QSGW with the vertex run on Zn2TaN3 (space group Cmc21) finished: quasiparticle band gap from QSGW including vertex corrections = 4.04 eV, vertex-corrected QSGW direct band gap = 4.17 eV [lab value: Zn2TaN3 (alloy, P63mc): band gap 2.4 eV (film, UV-Vis absorption)]
r2SCAN run on Mg16Al12Sn (space group I-43m, cubic) finished: total magnetic moment per atom = 0.00 Bohr magnetons per atom
r²SCAN+rVV10 run on Mg3Al2S6 (space group R3, rhombohedral) finished: E_f = -1.44 eV/atom
r²SCAN, for the best-conducting or the mean polarisation run on A15 Nb3Bi (remark: above a zero of ε1 at 0.12 eV that is too damped to count) finished: first plasmon energy E_p (best-conducting or mean polarisation) = 19.89 eV
r²SCANh run on AgScSe2 (space group P212121, orthorhombic) (remark: without LO-TO splitting) finished: ω_max(Γ) = 271 cm⁻¹
HSE06 run on Tl2Cu2SnTe4 (space group Fmm2, orthorhombic) finished: atomic volume = 29.3 A^3/atom
r2SCAN run on Sc4AsSe3 (space group I4/mmm, tetragonal), (100) slab finished: surface energy per unit area = 0.57 J/m^2
r²SCAN+rVV10 run on chalcopyrite ZnSiP2 finished: density = 3.44 g/cm3, energy above the lowest-energy combination of other phases = -161 meV per atom, E_coh = 3.80 eV/atom [lab value: density 3.39 g/cm³ (X-ray)]
r²SCAN, with independent particles run on spinel CoRh2O4, gap: own, wavelength: 248, period: 100, width: 30, height: 150 finished: index of refraction of the film at 248 nm = 2.34, optical constant k of the film at 248 nm = 0.84
linear response in r²SCAN run on Zr6C2N (space group C2/m, monoclinic), spin-orbit: if heavy finished: electron-phonon coupling strength = 0.61
r²SCANh run on NaCuSe2 (space group P21/c, monoclinic) finished: calculated minimum direct energy gap = 1.28 eV, density = 4.71 g/cm3, energy above the lowest-energy combination of other phases = 27 meV per atom
r²SCAN+DMFT at 600 K with a fixed double counting, paramagnetic, with an assumed rate for phonons run on Dy2Co5B4 (space group Fmmm, orthorhombic) (remark: with mostly assumed scattering) finished: DMFT resistivity at 600 K = 98 μΩ·cm
r²SCAN+U run on Sr2NiTeO6 (space group I4/m, tetragonal), (100) slab finished: surface energy per unit area = 1.27 J/m^2
an independent-particle absorption spectrum (r²SCAN+rVV10, shifted to HSE06's gap) run on orthorhombic Ca2Si (space group Pnma, orthorhombic) finished: calculated absorption onset relative to the band gap = 0.44 eV, birefringence Δn at 589 nm = 1.169, n at 589 nm = 4.56 [lab value: Ca2Si (Pnma): refractive index 3.53 (film, transmission and reflection spectra)]
r²SCAN+rVV10 run on Ca3SbBO3 (space group P63/mmc, hexagonal) finished: atomic volume = 18.0 A^3/atom
Boltzmann equation in PBEsol run on CuPt-ordered Ga2AsP, temperature: 300 finished: PBEsol-BTE ⟨κ_lat⟩ at 300 K = 36.16 W/m-K, smallest eigenvalue of κ_lat (PBEsol, phonon BTE, T = 300 K) = 33.80 W/m-K, ratio of highest to lowest directional lattice thermal conductivity at 300 K from the Boltzmann transport equation with PBEsol = 1.10, PBEsol-BTE average phonon linewidth normalized by frequency at 300 K = 0.67 %, coherence fraction κ_C/κ_L at 300 K (PBEsol, BTE) = 0.23 % [lab value: GaP0.5As0.5 (alloy, F-43m): thermal conductivity 0.14 W/(cm K) (polycrystal, 273 K, Te-, Se- or Si-doped, n = 2-4e18 cm-3)]